Compound	Space group	Case	Theory	Remark	Result	observed
rhombohedral La₂Co₃Ge	R-3m, no. 166	constrained to the La₂Rh₃Ge lattice	HSE06	without LO-TO splitting	highest phonon wavenumber at q = 0 (without LO–TO splitting) 178 1/cm	-
monoclinic SrCa₃Ge₄	Cm, no. 8	+1% [100] uniaxial strain	HSE12s	-	mean atomic volume 26.1 Å³/atom	-
monoclinic Y₂SeS₂	C2/c, no. 15	-	r²SCAN+SOC	-	mean atomic volume 27.2 Å³/atom	-
trigonal MgPb₇SSe₇	P3m1, no. 156	-	LDA	doubtful	m_e* 0.28 m₀	-
tetragonal CeNi₂B₂C	I4/mmm, no. 139	-	PBEsol+SOC	-	average DOS within approximately ±0.2 eV of the Fermi level 0.979 states/eV per atom	-
VSe2	Pnma	-	HSE06	-	calculated VBM–CBM gap 0.00 eV	-
chalcopyrite CuBS₂	-	(110) biaxial strain, ε = +3%	r2SCAN	-	mean atomic volume 14.7 Å³/atom	-
tetragonal Fe₂NiZnN	P4/mmm, no. 123	-	PBEsol+DMFT	-	maximum PM-phase persistent d-shell moment 1.671 μ_B; max. d-shell μ_inst 2.253 μ_B; quasi-particle mass in units of the bare band mass 3.972	-
orthorhombic ScSi₂	Cmcm, no. 63	-	r2SCAN	-	average DOS within approximately ±0.2 eV of the Fermi level 0.351 states/eV per atom; intraband plasma frequency ω_p (isotropic average) 5.444 eV; ⟨ρλ⟩ (orientational average) 12.78 10⁻¹⁶ Ω m²	-
LiSbAs2	I-42d	-	HISS	-	calculated VBM–CBM gap 1.58 eV	-
orthorhombic In₂Ga₂AlP₅	Imm2, no. 44	-	LDA	-	mean atomic volume 21.7 Å³/atom	-
monoclinic ScGaAl₂N₄	Cm, no. 8	-	HSE06	-	calculated VBM–CBM gap 4.35 eV	-
trigonal CdZnTe₂	P3m1, no. 156	constrained to the PbZnTe₂ lattice	rVV10	-	calculated VBM–CBM gap 0.00 eV	-
CdRuPdIn	F-43m	-	PET-OMat-S (machine-learned potential)	-	frequency of the lowest Γ-point optical mode (negative values denote imaginary frequencies) 131.8 1/cm	-
fcc Ca	Fm-3m	+1.5% uniaxial strain along [111]	MACE-MPA-0 (machine-learned potential)	-	mean atomic volume 43.1 Å³/atom	unstrained Ca (Fm-3m): volume = 43.34 Å³/atom (diffraction)
tetragonal NaCsSeO₄	I-4, no. 82	-	MS-B86bl	doubtful	hole conductivity effective mass (directional harmonic mean) 8.018 m₀	-
orthorhombic AuCu₂Al	Pmmm, no. 47	constrained to the AuCu₂Zn lattice	optB88-vdW	-	calculated VBM–CBM gap 0.00 eV	-
trigonal CsNaHgF₆	P312, no. 149	-	PBEsol	doubtful: the cell is unstable against strain in DFT	isotropic Young's modulus in the Voigt–Reuss–Hill (VRH) scheme 16.31 GPa; Poisson's ratio ν_H in the Hill approximation 0.361; longitudinal sound speed in the polycrystalline material 2.572 km/s; polycrystalline transverse sound velocity 1.198 km/s; Debye temperature from elastic constants 146.1 K	-
Be3Cd5S8	R3m	-	PET-MAD-S 1.6 (machine-learned potential)	-	formation energy from the elements -0.86 eV atom⁻¹	-
stannite Cu₂CdSnSe₄	I-42m, no. 121	+3% [001] uniaxial strain	HSEsol	-	calculated minimum direct energy gap 0.652 eV; energy difference ΔE with respect to the unstrained lattice 2.792 meV/atom; uniaxial stress σ (positive in tension) 1.303 GPa	unstrained Cu2CdSnSe4 (I-42m): band gap = 0.96 eV
rhombohedral ScPt₂Ga₄	R-3m, no. 166	-	HSE06	-	mean atomic volume 16.6 Å³/atom	-
B2 RhAl	Pm-3m	-	HSE06	-	mean atomic volume 13.1 Å³/atom	-
rhombohedral Ca₃Bi₂Se₆	R-3m, no. 166	-	r²SCAN+rVV10	-	formation energy from the elements -1.46 eV atom⁻¹	-
hexagonal Hf₃Si₅	P-62m, no. 189	-	LAK	-	formation energy from the elements -0.33 eV atom⁻¹	-